DFT results

compound  space group  theory  calculated electronic band gap [eV]  expt.
Lu₅Ta₃O₆N₆  P1  HSE06 hybrid DFT  3.70  -
RbBiClF₆  Pm  HSE06 hybrid DFT  3.03  -
Cr₂MnCoP₂  P2₁/m  r2SCAN meta-GGA  0.00  -
Ba₂BiNbO₆  R3̄  r²SCAN+rVV10  2.38  Ba2BiNbO6 (double perovskite, R-3): band gap = 2.8 eV (film, 300 K, UV-vis-NIR absorption)
Ta2O4TeI  Pm  HSE06 hybrid DFT  0.82  -
SiF₄  I4̄3m  r²SCAN+rVV10  8.80  -
K₃NaTh₂O₆  C2/c  r2SCAN meta-GGA  4.37  -
ZrFe₅  P6/mmm  r2SCAN meta-GGA  0.00  -
USeS  Pnma  DFT (PBE)  0.00  -
IrBi₄TeI  C2/m  HSE06 hybrid DFT  0.17  -
Na₃CuSeCl₂  P4/nmm  HSE06 hybrid DFT  1.85  -
CsBiTeO₆  P312  r2SCAN meta-GGA  2.08  -
RbVMoCl6  P-6c2  r²SCAN+U+rVV10  2.52  -
diamond-cubic Ge  Fd-3m  HSE06 hybrid DFT  0.81  -
Lu2MgSnO6  R3  r²SCANh  5.09  -
Rb₂MgHfS₄  C2  HSE06 hybrid DFT  4.11  -